DFT results

We ran SevenNet-0+D3(BJ) (machine-learned potential) on Lu₃ScS₄F₄ (No. 107) and found that its average volume per atom is 14.7 Å^3/atom.

When BaSrCu₂ (No. 123) is calculated with LDA, the average volume per atom is 24.7 Å^3/atom.

When CsRbHgTe (No. 119) is calculated with PBEsol, the average volume per atom is 40.4 Å^3/atom.

We ran rVV10 on 2H-vanadium ditelluride and found that its average volume per atom is 26.6 Å^3/atom. Experiment gives VTe2 (C2/m) a volume of 24.47 Å³/atom (diffraction).

We ran HSE06 on Al₂GaAs₃ (No. 146) and found that its average volume per atom is 22.9 Å^3/atom.

When MgCd₃Hg₂S₆ (No. 156) (-0.8% uniaxial deformation along [112̄0]) is calculated with PBEsol, the average volume per atom is 24.5 Å^3/atom.

We ran mBEEF on SrSbNO₂ (No. 46) and found that its average volume per atom is 13.3 Å^3/atom.

When Ti₆Al₂C (No. 225) is calculated with r²SCAN+D3(BJ), the average volume per atom is 15.2 Å^3/atom.

We ran r2SCAN on Be₆Te₅O (No. 157) and found that its average volume per atom is 19.3 Å^3/atom.

When Rb₂BiSbO₄ (No. 5) is calculated with r²SCAN+SOC, the average volume per atom is 21.2 Å^3/atom.

We ran Stillinger-Weber (force field) on Hg5Se2Te3 (R3m) and found that its average volume per atom is 31.4 Å^3/atom.

We ran MS2 on MoTiAl2 (P4/mmm) and found that its average volume per atom is 15.4 Å^3/atom.

We ran HSE06 on RuCu₂Al (No. 216) and found that its average volume per atom is 12.6 Å^3/atom.

When Sr₃CaS₃O (No. 38) is calculated with MS-PBEl, the average volume per atom is 25.7 Å^3/atom.

We ran HSE06 on HgMg₃S₂Se₂ (No. 25) and found that its average volume per atom is 25.2 Å^3/atom.

When half-Heusler NbRuSb (biaxial ε∥ = -3.6%, (001) plane) is calculated with r2SCAN, the average volume per atom is 18.8 Å^3/atom.